DFT results

Calculations on Ge1 Nb1 Ni1 (Pnma, #62) with DFT-r2SCAN yield a zero point swelling of 0.39 % of volume, a volume at 300 K of 14.26 Å³/atom, a density at 300 K of 8.70 g/cm³, a static bulk modulus of 202 GPa, a bulk modulus at 0 K of 199 GPa and a bulk modulus at 300 K of 195 GPa.
With DFT-r2SCAN, we obtain for Mn1 P1 Zr1 (Pnma, #62) a zero point swelling of 0.59 % of volume, a volume at 300 K of 14.98 Å³/atom, a density at 300 K of 6.54 g/cm³, a static bulk modulus of 149 GPa, a bulk modulus at 0 K of 144 GPa and a bulk modulus at 300 K of 140 GPa.
With DFT-r2SCAN, we obtain for CrB-type VB a zero point swelling of 0.77 % of volume, a volume at 300 K of 9.06 Å³/atom, a density at 300 K of 5.66 g/cm³, a static bulk modulus of 286 GPa, a bulk modulus at 0 K of 278 GPa and a bulk modulus at 300 K of 276 GPa. In experiments on VB (Cmcm), the volume is 9.16 Å³/atom (295 K, diffraction) and the density is 5.6 g/cm³ (specific gravity).
With DFT-r2SCAN, we obtain for Ge1 Sc2 Se1 (R-3m, #166) a zero point swelling of 0.51 % of volume, a volume at 300 K of 21.16 Å³/atom, a density at 300 K of 4.74 g/cm³, a static bulk modulus of 80 GPa, a bulk modulus at 0 K of 78 GPa and a bulk modulus at 300 K of 76 GPa.
With DFT-r2SCAN, we obtain for antiperovskite Sc3SnC a zero point swelling of 0.54 % of volume, a volume at 300 K of 18.69 Å³/atom, a density at 300 K of 4.72 g/cm³, a static bulk modulus of 107 GPa, a bulk modulus at 0 K of 105 GPa and a bulk modulus at 300 K of 104 GPa.
With DFT-r2SCAN, we obtain for BiNiSe (P213) a zero point swelling of 0.40 % of volume, a volume at 300 K of 20.29 Å³/atom, a density at 300 K of 9.46 g/cm³, a static bulk modulus of 89 GPa, a bulk modulus at 0 K of 88 GPa and a bulk modulus at 300 K of 85 GPa.
Calculations on WC-type MoP with DFT-r2SCAN yield a zero point swelling of 0.41 % of volume, a volume at 300 K of 14.52 Å³/atom, a density at 300 K of 7.26 g/cm³, a static bulk modulus of 225 GPa, a bulk modulus at 0 K of 221 GPa and a bulk modulus at 300 K of 219 GPa. When MoP (P-6m2) is measured, the volume is 14.35 Å³/atom (diffraction), the density is 7.34 g/cm³ (hexagonal, 298 K) and the bulk modulus is 213 GPa (WC-type hexagonal, powder, 300 K, high-pressure synchrotron XRD).
Calculations on rhombohedral Sb2Te3 (R-3m) with r²SCAN+rVV10 yield a zero point swelling of 0.26 % of volume, a volume at 300 K of 33.31 Å³/atom, a density at 300 K of 6.24 g/cm³, a static bulk modulus of 29 GPa, a bulk modulus at 0 K of 28 GPa and a bulk modulus at 300 K of 25 GPa. Experiment gives it a volume of 31.24 Å³/atom (diffraction), a density of 6.44 g/cm³ (tetradymite) and a bulk modulus of 36.1 GPa (alpha, rhombohedral, powder, equation of state from earlier experiments).
With DFT-r2SCAN, we obtain for Ir1 O2 (Pa-3, #205) a zero point swelling of 0.63 % of volume, a volume at 300 K of 9.79 Å³/atom, a density at 300 K of 12.68 g/cm³, a static bulk modulus of 321 GPa, a bulk modulus at 0 K of 313 GPa and a bulk modulus at 300 K of 311 GPa. Experiment gives Ir1 O2 (P42/mnm) a volume of 10.68 Å³/atom (diffraction) and a density of 11.7 g/cm³.
Calculations on TiPtSi (Pnma) with DFT-r2SCAN yield a zero point swelling of 0.44 % of volume, a volume at 300 K of 14.88 Å³/atom, a density at 300 K of 10.08 g/cm³, a static bulk modulus of 202 GPa, a bulk modulus at 0 K of 199 GPa and a bulk modulus at 300 K of 195 GPa.
With DFT-r2SCAN, we obtain for As2 Eu1 Fe2 (I4/mmm, #139) a zero point swelling of 0.48 % of volume, a volume at 300 K of 19.37 Å³/atom, a density at 300 K of 7.09 g/cm³, a static bulk modulus of 60 GPa, a bulk modulus at 0 K of 59 GPa and a bulk modulus at 300 K of 57 GPa. Experimentally, As2 Eu1 Fe2 (I4/mmm) has a volume of 18.50 Å³/atom (diffraction) and a bulk modulus of 39.3 GPa (tetragonal, powder, 300 K, high-pressure XRD).
With DFT-r2SCAN, we obtain for alpha-PbO2 a zero point swelling of 0.72 % of volume, a volume at 300 K of 13.84 Å³/atom, a density at 300 K of 9.56 g/cm³, a static bulk modulus of 121 GPa, a bulk modulus at 0 K of 119 GPa and a bulk modulus at 300 K of 118 GPa. Experiment gives it a volume of 13.49 Å³/atom (diffraction), a density of 9530 kg/m³ (α) and a bulk modulus of 141 GPa (II).
With DFT-r2SCAN, we obtain for Ta1 W1 (Fd-3m, #227) a zero point swelling of 0.18 % of volume, a volume at 300 K of 16.85 Å³/atom, a density at 300 K of 17.97 g/cm³, a static bulk modulus of 258 GPa, a bulk modulus at 0 K of 256 GPa and a bulk modulus at 300 K of 253 GPa.
Calculations on Pt1 S1 Sb1 (P2_13, #198) with DFT-r2SCAN yield a zero point swelling of 0.35 % of volume, a volume at 300 K of 20.47 Å³/atom, a density at 300 K of 9.43 g/cm³, a static bulk modulus of 110 GPa, a bulk modulus at 0 K of 108 GPa and a bulk modulus at 300 K of 106 GPa.
Calculations on P3 Pd1 (Im-3, #204) with DFT-r2SCAN yield a zero point swelling of 0.55 % of volume, a volume at 300 K of 17.28 Å³/atom, a density at 300 K of 4.79 g/cm³, a static bulk modulus of 116 GPa, a bulk modulus at 0 K of 113 GPa and a bulk modulus at 300 K of 111 GPa. Measurements on it find a density of 5.787 g/cm³ (x-ray).
Calculations on B1 Co1 (Pnma, #62) with DFT-r2SCAN yield a zero point swelling of 0.85 % of volume, a volume at 300 K of 7.64 Å³/atom, a density at 300 K of 7.57 g/cm³, a static bulk modulus of 322 GPa, a bulk modulus at 0 K of 312 GPa and a bulk modulus at 300 K of 308 GPa. Measurements on it find a volume of 7.86 Å³/atom (diffraction) and a density of 7.32 g/cm³ (theoretical density).
With DFT-r2SCAN, we obtain for Ge1 Ni1 Pd1 (P4/nmm, #129) a zero point swelling of 0.45 % of volume, a volume at 300 K of 13.66 Å³/atom, a density at 300 K of 9.63 g/cm³, a static bulk modulus of 175 GPa, a bulk modulus at 0 K of 171 GPa and a bulk modulus at 300 K of 165 GPa. Experiment gives Ge1 Ni1 Pd1 (P4/nmm) a density of 9.74 g/cm³ (PbFCl type, X-ray density, X-ray diffraction).
With DFT-r2SCAN, we obtain for Sc6Al2O (Fm-3m) a zero point swelling of 0.59 % of volume, a volume at 300 K of 19.37 Å³/atom, a density at 300 K of 3.24 g/cm³, a static bulk modulus of 84 GPa, a bulk modulus at 0 K of 82 GPa and a bulk modulus at 300 K of 81 GPa.
With DFT-r2SCAN, we obtain for D03 Ta3W a zero point swelling of 0.18 % of volume, a volume at 300 K of 17.47 Å³/atom, a density at 300 K of 17.26 g/cm³, a static bulk modulus of 228 GPa, a bulk modulus at 0 K of 226 GPa and a bulk modulus at 300 K of 224 GPa.
With DFT-r2SCAN, we obtain for L12 Fe3Ga (Pm-3m) a zero point swelling of 0.57 % of volume, a volume at 300 K of 12.23 Å³/atom, a density at 300 K of 8.05 g/cm³, a static bulk modulus of 167 GPa, a bulk modulus at 0 K of 162 GPa and a bulk modulus at 300 K of 156 GPa. Experiment gives it a volume of 12.45 Å³/atom (diffraction).
With DFT-r2SCAN, we obtain for B2 FeRh (Pm-3m) a zero point swelling of 0.38 % of volume, a volume at 300 K of 13.52 Å³/atom, a density at 300 K of 9.75 g/cm³, a static bulk modulus of 215 GPa, a bulk modulus at 0 K of 212 GPa and a bulk modulus at 300 K of 207 GPa. Experiment gives FeRh (Pm-3m) a volume of 13.41 Å³/atom (diffraction).
With DFT-r2SCAN, we obtain for η-carbide-type Ti3Cu3O a zero point swelling of 0.55 % of volume, a volume at 300 K of 12.57 Å³/atom, a density at 300 K of 6.61 g/cm³, a static bulk modulus of 167 GPa, a bulk modulus at 0 K of 163 GPa and a bulk modulus at 300 K of 160 GPa. As measured, Ti3Cu3O (Fd-3m) has a volume of 12.68 Å³/atom (diffraction).
With DFT-r2SCAN, we obtain for Sc5Ti3N8 (R-3m) a zero point swelling of 0.77 % of volume, a volume at 300 K of 10.66 Å³/atom, a density at 300 K of 4.68 g/cm³, a static bulk modulus of 242 GPa, a bulk modulus at 0 K of 236 GPa and a bulk modulus at 300 K of 233 GPa.
With DFT-r2SCAN, we obtain for Pd2 Si3 Y3 (Cmcm, #63) a zero point swelling of 0.46 % of volume, a volume at 300 K of 19.89 Å³/atom, a density at 300 K of 5.89 g/cm³, a static bulk modulus of 102 GPa, a bulk modulus at 0 K of 100 GPa and a bulk modulus at 300 K of 96 GPa.